First-principles data

BLYP+SOC run on γ-TiCu (space group P4/nmm) (remark: doubtful: it includes the strain energy of another functional's geometry) finished: formation energy = -0.10 eV per atom [experiment: formation enthalpy = -19.2 kJ/mol (powder, high-temperature calorimetry)]
PBE run on BeS2Zn (space group P-4m2, tetragonal) finished: formation energy = -0.90 eV per atom